DFT results

Crystal; Space group; System; experiment; Method; Remark; Highest zone-center phonon [cm⁻¹]
SnZrBa₂O₆; Fm-3m, No. 225; -; -; MACE-MPA-0 (machine-learned potential); without LO-TO splitting; 716
NiAlO3; R-3; -; -; PET-OMat-S (machine-learned potential); without LO-TO splitting; 640
Ga2AlBP4; P3m1; -1.5% biaxial strain in the (10-10) plane; -; HSE06 hybrid DFT; without LO-TO splitting; 730
Au₈WTa; Cmmm, No. 65; -; -; r2SCAN meta-GGA; without LO-TO splitting; 169
Al₂GaSbAs₂; Imm2, No. 44; -; -; PET-OMAD-S (machine-learned potential); without LO-TO splitting; 343
PtLi₂Na₂O₄; C2/m, No. 12; -; -; DFT (PBEsol); without LO-TO splitting; 585
VP₄; C2/c, No. 15; -1.6% biaxial strain in the (100) plane; -; DFT (PBEsol); without LO-TO splitting; 513
Tl₂SrP₂; P6₃/mmc, No. 194; -; -; optPBE-vdW; without LO-TO splitting; 230
MgSnCl6; R-3; -; -; DFT (PBEsol); without LO-TO splitting; 300
V2CSn MAX phase; P63/mmc; -; -; SevenNet-l3i5 (machine-learned potential); without LO-TO splitting; 554
SnCd₂SSe₂; P3m1, No. 156; -; -; DFT (PBEsol); without LO-TO splitting; 222
B₆NP₅; P3m1, No. 156; -; -; PET-MAD-S 1.6 (machine-learned potential); without LO-TO splitting; 1005
In₂YSbTe₆; Pm, No. 6; -; -; rVV10; without LO-TO splitting; 167
PbSiGe2; C2/m; +3% uniaxial strain along [010]; -; DFT (PBEsol); without LO-TO splitting; 360
stishovite (SiO2); P42/mnm; -; highest zone-centre phonon 967 cm⁻¹ (rutile (stishovite), Raman scattering); DFT (PBEsol); without LO-TO splitting; 926
Hg4ZnS2Te3; R3m; -; -; DFT (PBEsol); without LO-TO splitting; 264
LuHAt₂; P6₃/mmc, No. 194; -; -; r2SCAN+D3(BJ); without LO-TO splitting; 878
Zn₃MgS₂Se₂; P3m1, No. 156; on the lattice of CdZn3S2Se2; -; DFT (PBEsol); without LO-TO splitting; 341
AlPtRhMn; F-43m, No. 216; on the lattice of MnCoPtAl; -; HSE06 hybrid DFT; without LO-TO splitting; 300
Co₂LaB₂; I4/mmm, No. 139; -2% biaxial strain in the (001) plane; -; r2SCAN meta-GGA; without LO-TO splitting; 630
AuAgY₂Te; P-6m2, No. 187; at 1.5 GPa; -; HSE06 hybrid DFT; without LO-TO splitting; 198
AgRh₂Zr; P4/mmm, No. 123; -; -; HSE12s; without LO-TO splitting; 215
Au₃Al; Pm-3m, No. 221; -; -; HISS; without LO-TO splitting; 168
GaLiS₂; I-42d, No. 122; -; -; DFT (PBEsol); without LO-TO splitting; 381
MoHfSi₂C₄; P3m1, No. 156; -; -; r2SCAN meta-GGA; without LO-TO splitting; 891
KLiSnS2; C2/m; -; -; DFT (PBEsol); without LO-TO splitting; 453
PtSn₂S₄Se₂; C2/m, No. 12; +0.5% biaxial strain in the (100) plane; -; r2SCAN+D3(BJ); without LO-TO splitting; 326
PdNi2Tl; P4/mmm; -; -; r2SCAN meta-GGA; without LO-TO splitting; 219
VLiTe₂; P6₃/mmc, No. 194; +2% biaxial strain in the (0001) plane, other dimensions held; -; DFT (PBEsol); without LO-TO splitting; 327
Zn₂Pb₃SeTe₄; R3m, No. 160; on the lattice of Hg3Zn2SeTe4; -; DFT (PBEsol); without LO-TO splitting; 185
CdZn4Se2Te3; R3m; +2% uniaxial strain along [1-100]; -; Stillinger-Weber (force field); without LO-TO splitting; 310
Ir₂VTaO₈; Immm, No. 71; -; -; r2SCAN meta-GGA; without LO-TO splitting; 828